Task: estimate the N12 result for cubic CdMgPtSb in F$\bar{4}$3m.
Answer: theoretical band gap 0.00 eV

Task: estimate the HISS result for RbSrRhF6 in P312.
Answer: theoretical direct gap E$_g$,dir 5.874 eV, G$_H$ 19.88 GPa, E$_{Hill}$ 53.04 GPa, stiffness matrix element C11 87.27 GPa, stiffness matrix element C12 52.69 GPa and stiffness matrix element C13 40.50 GPa

Task: estimate the MS0 result for orthorhombic Ba$_2$Cu$_3$P in Pmm2.
Answer: density of states within about 0.2 eV of the Fermi energy 0.410 states/eV per atom

Q: What does LDA give for tetragonal HfTiIr$_2$Zn$_2$Ga$_2$ in P$\bar{4}$m2 (remark: doubtful: it includes the strain energy of another functional's geometry)?
A: The formation energy from the elements is -0.53 eV per atom.

Task: estimate the SevenNet-l3i5 (machine-learned potential) result for cubic perovskite lanthanum aluminum oxide.
Answer: V/N 11.1 Å^3/atom
When LaAlO3 (Pm-3m) is measured, the volume is 11.11 Å³/atom (diffraction).

Task: estimate the PET-OMAD-S (machine-learned potential) result for tetragonal Al$_4$PAs$_2$Sb in P$\bar{4}$2m.
Answer: V/N 23.7 Å^3/atom

Task: estimate the SevenNet-l3i5 (machine-learned potential) result for rhombohedral Sc$_3$S$_2$ in R$\bar{3}$m (+2.4% uniaxial strain along [0001]).
Answer: V/N 19.5 Å^3/atom

Task: estimate the r²SCAN result for CdBe2S2Se in C222.
Answer: electron effective mass m* 0.29 m_e